First-principles data

Ag₂CdSiSeTe₃ (space group Cm) by BEEF-vdW → V/N 31.7 Å³ per atom
InGa₃N₄ (indium gallium nitride) (space group P3m1) by PBEsol → lowest q = 0 optical phonon frequency ν_opt (minus sign if imaginary) 76.11 cm-1, κl,avg (300 K) 83.87 W m-1 K-1, lattice contribution to the thermal conductivity normal to the c axis at 300 K 97.72 W m-1 K-1, mean κ_lat of the monoisotopic crystal at T = 300 K 94.80 W m-1 K-1 [observed: In0.25Ga0.75N (alloy, P63mc): thermal conductivity = 2.8 W/(m K) (film, 608 nm, 295 K, time-domain thermoreflectance)]
Zr₃V₃C₅N (space group P4/mmm) by HSE12 → magnetic moment 0.26 μB/atom
LuSeO₃F (space group P2₁/m) by HSE06 → calculated band-gap energy 5.54 eV
Ba₂P (barium phosphide) (space group Pnnm) by HSE06 → V/N 46.2 Å³ per atom
CaNi2AgZn2 (space group P-3m1) by SevenNet-l3i5 (machine-learned potential) → lowest q = 0 optical phonon frequency ν_opt (minus sign if imaginary) 68.42 cm-1
IrRhPt₁₀ intermetallic (space group I4/mmm) by r2SCAN → lowest q = 0 optical phonon frequency ν_opt (minus sign if imaginary) 48.08 cm-1
ZrTaRu₂ intermetallic (space group P4/mmm) by HSE06 → N(E) within ~0.2 eV of EF 0.602 states/eV per atom, average band velocity magnitude at EF 4.792 10⁵ m/s
Sn₂GeSi (space group I4̄2d) by PBEsol → calculated band-gap energy 0.00 eV
LaFAt₂ (space group R3m) by LDA → calculated band-gap energy 1.94 eV
Tl₂InH₃F₆ (space group C2/m) by N12 → electron effective mass m* 0.63 m0
BaSn2 (space group Fd-3m) by r2SCAN → V/N 32.1 Å³ per atom [observed: BaSn2 (P-3m1): volume = 34.65 Å³/atom (293 K, diffraction)]
BeCd₂O₃ (beryllium cadmium oxide) (space group Imm2) by r2SCAN (remark: doubtful) → directionally averaged hole effective mass (harmonic mean) 0.531 m0
Pd₂AgAs (palladium silver arsenide) (space group Fm3̄m) by HISS → lowest q = 0 optical phonon frequency ν_opt (minus sign if imaginary) 96.90 cm-1
SrAlInSnO₆ (space group R3) by TASK → electron effective mass m* 0.33 m0
strontium zinc oxide (space group P3₁21) by r2SCAN → electron effective mass m* 0.38 m0
Heusler HfPd₂In by PET-OMat-S (machine-learned potential) → K0 141 GPa
Ba₄AsP (space group P4/mmm) by MACE-MPA-0 (machine-learned potential) → heat of formation -0.82 eV per atom
TiMoN2 (space group P312) by PET-OMat-S (machine-learned potential) → heat of formation -1.01 eV per atom
pyrite-type tin dioxide, +0.5% uniaxial strain along [111] by r2SCAN → lowest q = 0 optical phonon frequency ν_opt (minus sign if imaginary) 109.3 cm-1
BaCa₂SeO₆ (space group R3̄), +1% biaxial strain in the (0001) plane by HSE06 → calculated band-gap energy 4.52 eV
Pt₂Te₂Cl₃F (space group P1) by rVV10 → V/N 23.5 Å³ per atom
Pt₂Te₂ClF₃ (space group P1) by r2SCAN+rVV10 → modulus of rigidity (Hill average) 12.25 GPa, modulus of elasticity (Hill average) 32.27 GPa, maximum zone-centre vibrational frequency of the computational cell 427.1 cm-1, Poisson's ratio from the Hill-averaged bulk and shear moduli 0.317
GaAsSSe₃ (space group P1) by PBEsol → V/N 25.2 Å³ per atom
Hg₅S₃SeTe (space group R3m) by r2SCAN → lowest q = 0 optical phonon frequency ν_opt (minus sign if imaginary) 13.57 cm-1
RbNaGa₂Si₂ (rubidium sodium gallium silicide) (space group P4mm), on the lattice of RbNaAl2Si2 by PBEsol → calculated band-gap energy 0.00 eV
LiSb₃O₄Cl₂ (space group Amm2) by PBEsol → speed of sound (shear waves, polycrystal) 2.278 km/s, Debye temperature from elastic wave velocities 299.4 K
scandium monosilicide (space group Pnma) by LDA → calculated band-gap energy 0.00 eV [observed: ScSi (Cmcm): band gap = 0 eV (metallic, no gap)]
SiAsS (space group P1̄), +2.4% uniaxial strain along [100] by LDA (VWN) → calculated band-gap energy 1.07 eV
Ru₂CoCu intermetallic (space group R3̄m) by HSE06 → N(E) within ~0.2 eV of EF 0.468 states/eV per atom, spin polarization near the Fermi level -16.36 %, largest atomic spin magnetic moment 2.200 μB
Pd₂Cl₅F₃ (space group Cm), -1.2% biaxial strain in the (001) plane by PBE0 → calculated Eg^dir 2.062 eV
FeAu₃ intermetallic (space group I4/mmm) by LDA → N(E) within ~0.2 eV of EF 1.162 states/eV per atom, average band velocity magnitude at EF 2.513 10⁵ m/s, spin polarization near the Fermi level -75.42 %, largest atomic spin magnetic moment 2.982 μB [observed: FeAu3 (alloy, Fm-3m): ordered moment = 3 μB (for Fe, SQUID magnetometry)]